First-principles data

As measured, unstrained Ge (4-layer polytype, P63/mmc) has a highest zone-centre phonon of 299 cm⁻¹ (powder, Raman). lonsdaleite germanium (+2.4% equibiaxial strain in (0001), other strain components zero) was studied in GFN1-xTB (tight binding) (remark: without LO-TO splitting), where its highest phonon wavenumber at q = 0 (without LO–TO splitting) equals 215 cm⁻¹.
orthorhombic manganese cobalt titanium oxide Mn₃CoTi₂O₈ [I2₁2₁2₁] was studied in PBE+U, where its ΔHf equals -2.55 eV atom⁻¹.
GdRuNiSi2 [I-4m2] (+0.75% uniaxial strain along [001]) was studied in LDA (VWN), where its magnetization M equals 1.41 μB per atom.
rhombohedral RbAuC₂N₂ [R3̄] was studied in revPBE, where its theoretical bandgap energy equals 3.71 eV.
orthorhombic Cu₄In₃Sn intermetallic [Pmm2] (+2% strain along [100], no Poisson relaxation) was studied in DFT-PBE, where its mean distance to the closest neighbouring atom equals 2.662 Å, its smallest first-neighbour distance of tin equals 2.777 Å and its distance from tin to the furthest atom in its first coordination sphere equals 2.843 Å.
MoSeTe [P-6m2] (-3% biaxial strain in the (0001) plane) was studied in DFT (LDA) (remark: doubtful: the gap is so narrow that the bands may be crossed or inverted), where its theoretical Eg^dir equals 0.773 eV.
Within DFT-PBE, hexagonal bismuth [P6₃/mmc] is found to have a DOS near EF (about ±0.2 eV) of 0.647 states/eV per atom and an average Fermi velocity of 11.53 10⁵ m/s.
In experiments on IrO2 (P42/mnm), the highest zone-centre phonon is 752 cm⁻¹ (rutile, Raman scattering). tetragonal iridium oxide [P4₂/mnm] was studied in DFT-r2SCAN (remark: without LO-TO splitting), where its highest phonon wavenumber at q = 0 (without LO–TO splitting) equals 753 cm⁻¹.
orthorhombic Mn₂AuAl intermetallic [Pmmm] ((001) in-plane biaxial strain of +0.75%) was studied in DFT-PBEsol, where its a equals 2.823 Å, its b lattice parameter equals 3.731 Å, its c-axis length equals 5.393 Å, its calculated density equals 9.760 g/cm³, its mean distance to the closest neighbouring atom equals 2.634 Å and its smallest first-neighbour distance of gold equals 2.696 Å.
trigonal ordered Cd₀.₈₇₅Zn₀.₁₂₅S [P3m1] ((112̄0) in-plane biaxial strain of +1.6%) was studied in Stillinger-Weber (force field), where its elastic strain energy equals 5.195 meV/atom and its average in-plane normal stress (+ tensile, − compressive) equals 2.111 GPa.
tetragonal strontium titanium ruthenium oxide Sr₂TiRuO₆ [P4/mmm] was studied in DFT-r2SCAN (remark: doubtful: it includes the strain energy of another functional's geometry), where its ΔHf equals -2.77 eV atom⁻¹.
Experimentally, WO3 (monoclinic, P21/c) at ambient pressure has a density of 7.2 g/cm³. Within DFT-r2SCAN, hexagonal WO3 [P6/mmm] (at 8 GPa) is found to have a calculated density of 6.643 g/cm³, a mean distance to the closest neighbouring atom of 1.886 Å and a minimum nearest-neighbour distance for W of 1.884 Å.
Within DFT-r2SCAN, PdNi [C2/m] is found to have a theoretical bandgap energy of 0.00 eV.
Within DFT-r2SCAN, monoclinic magnesium zinc cadmium telluride Mg₃Zn₂Cd₃Te₈ [Pm] is found to have a calculated density of 4.922 g/cm³, a mean distance to the closest neighbouring atom of 2.733 Å, an a of 7.854 Å, a b lattice parameter of 4.524 Å, a c-axis length of 14.83 Å and a β angle of the conventional unit cell of 90.06 °.
Within DFT-PBE, tetragonal MoRu₂Co intermetallic [P4/mmm] is found to have a calculated density of 11.07 g/cm³, a mean distance to the closest neighbouring atom of 2.661 Å, an a of 3.785 Å, a c-axis length of 3.740 Å and a ⟨dNN⟩ (Mo site, 12-fold coordination) of 2.666 Å.
As measured, YScO3 (phase not stated) has a band gap of 5.8 eV (film, co-sputtered on Ge). Within TPSS, rhombohedral yttrium scandate [R3̄] is found to have a theoretical bandgap energy of 4.71 eV.
BaSrRu2O6 [Imm2] was studied in DFT-PBEsol, where its ΔHf equals -1.87 eV atom⁻¹.
Within PET-OMAD-S+D3(BJ) (machine-learned potential), orthorhombic ZrTiN₂I₂ [Pmm2] (uniaxial strain ε = -0.8% along [100]) is found to have a volume of 20.6 Å^3/atom.
tetragonal rubidium potassium niobium oxide RbKNb₂O₆ [P4/mmm] was studied in DFT-r2SCAN (remark: doubtful), where its hole effective mass (harmonic mean over directions) equals 1.467 m_0.
Within rigid-ion Morse (force field), MgZn2O3 [I-4m2] (+0.5% biaxial strain in the (100) plane) is found to have an elastic strain energy of 0.390 meV/atom and an average in-plane normal stress (+ tensile, − compressive) of 1.063 GPa.
orthorhombic TbNiSn₄ intermetallic [Cmmm] was studied in DFT-PBE, where its volume equals 23.7 Å^3/atom.
As measured, unstrained SiC (24-layer polytype, R3m) has a volume of 10.37 Å³/atom (diffraction). 24R-silicon carbide [R3m] ((0001) in-plane biaxial strain of -1.5%) was studied in PET-OMAD-S (machine-learned potential), where its volume equals 10.1 Å^3/atom.
Experiment gives unstrained BaTiO3 (Pm-3m) a band gap of 3.41 eV (thermal gap from high-temperature equilibrium conductivity (above 600 C), conductivity minimum vs PO2). Within DFT-r2SCAN, cubic BaTiO3 [Pm-3m] (-2.4% uniaxial strain along [110], other dimensions held) is found to have a theoretical Eg^dir of 2.173 eV.
Within DFT-r2SCAN, tetragonal ordered Ga₀.₅Al₀.₅Bi [P4̄m2] (remark: without LO-TO splitting) is found to have a highest phonon wavenumber at q = 0 (without LO–TO splitting) of 293 cm⁻¹.